Calculations on rhombohedral Zr$_3$N [No. 167] with r²SCAN yield a mean imaginary relative permittivity ε″ due to interband transitions in the 800–2500 nm range of 30.1, an average C$_{abs}$/V of a small sphere in water (λ = 700–1350 nm) of 5.0 μm² per μm³ and an average C$_{abs}$/V of a small sphere in water (λ = 400–700 nm) of 15.8 μm² per μm³. Calculations on orthorhombic KGe$_3$As$_3$ [No. 62] with r²SCAN yield a mean atomic volume of 26.9 Å3/atom. With r2SCAN+U, we obtain for monoclinic SrLaMnNbO$_6$ [No. 7] (remark: without scattering by spins) a κ$_{ph}$,a (300 K, r2SCAN+U BTE) of 2.84 W/(m K), a b-axis lattice thermal conductivity κ$_l$ at T = 300 K from Boltzmann transport theory at the r²SCAN+U level of 2.33 W/(m K), a lattice thermal conductivity along the c axis at 300 K (BTE, r2SCAN+U) of 2.87 W/(m K), a phonon thermal conductivity κ$_{ph}$ in the direction where it is highest, from the Boltzmann equation with r2SCAN+U at 300 K of 3.03 W/(m K) and an average κ$_L$ at 300 K without isotope scattering (r2SCAN+U, phonon BTE) of 2.72 W/(m K). Calculations on rhombohedral LuHfN$_2$ [No. 166] with r²SCAN yield a compression modulus of 236 GPa. With r²SCAN, we obtain for monoclinic RbTaO$_3$ a theoretical band gap E$_g$ of 4.12 eV. Calculations on orthorhombic Lu$_2$ZrN$_2$ [No. 71] with the bands' velocities (r2SCAN, with PBEsol's spin-orbit correction) yield a ħω_p (r2SCAN, incl. any SOC correction) of 4.15 eV. Calculations on rhombohedral Hg$_4$ZnS$_5$ [No. 160] with r2SCAN+rVV10 yield a crystal density of 7.03 g/cm3, a formation energy ΔE$_{cp}$ relative to the most competing phases of 59 meV atom⁻¹ and an energy of cohesion of 2.31 eV per atom. Calculations on chalcopyrite AgInS2 [I-42d] with HSE06 yield a theoretical min. direct gap of 1.52 eV, a crystal density of 4.80 g/cm3 and a formation energy ΔE$_{cp}$ relative to the most competing phases of -63 meV atom⁻¹. Experimentally, it has a band gap of 1.87 eV (tetragonal chalcopyrite) and a density of 5 g/cm³ (chalcopyrite, low-temperature form). With r²SCAN, we obtain for the (100) surface of cubic TbS [No. 225] a WF of 2.28 eV. Calculations on hexagonal Hf$_2$S [No. 194] with r2SCAN, with independent particles yield an Im(ñ) of the film at 365 nm of 1.80 and a n$_{film}$(365 nm) of 2.43. Calculations on orthorhombic Sr$_2$Zn$_3$O$_5$ [No. 38] (carriers: both) with HSE06 yield a minimum vertical separation between the two highest valence bands near the VBM (HSE06) of 0.01 eV and a HSE06 mean effective mass m* of the heavier charge carrier of 4.386 m_e. Calculations on BaIn2P2 [P21/m] with r2SCAN+rVV10 yield a mean atomic volume of 27.2 Å3/atom. Experimentally, it has a volume of 26.92 Å³/atom (90 K, diffraction). Calculations on tetragonal Ta$_5$W$_3$ [No. 123] with r2SCAN, for the best-conducting or the mean polarisation (remark: above a zero of ε1 at 1.68 eV that is too damped to count) yield a first plasmon energy E$_p$ (best-conducting or mean polarisation) of 23.92 eV. Calculations on the (10-12) surface of hexagonal HfCrB$_4$ [No. 191] with r²SCAN yield an E$_{surf}$ of 2.62 J m-2. Calculations on the (10-17) surface of rhombohedral Mg$_3$Rh$_4$Cd [No. 166] with r²SCAN yield an E$_{surf}$ of 1.74 J m-2. With PBEsol, we obtain for ilmenite-type ZnTiO$_3$ [No. 148] (temperature: 300) a κ$_L$ in the highest-conductivity direction (BTE, PBEsol, 300 K) of 5.91 W/(m K), a directionally averaged isotopically pure lattice thermal conductivity κ$_{lat}$ at 300 K from the Boltzmann transport equation with the PBEsol functional of 5.60 W/(m K), a τ$_{4ph}$⁻¹/τ$_{tot}$⁻¹ of heat-carrying modes (300 K, BTE, PBEsol) of 11.3 %, a Λ$_{50}$ (PBEsol phonon BTE, 300 K) of 31.7 nm, a PBEsol lattice thermal conductivity κ$_a$ at T = 300 K from the Peierls–Boltzmann equation of 5.91 W/(m K) and a κ$_{ph}$,b (300 K, PBEsol BTE) of 5.91 W/(m K).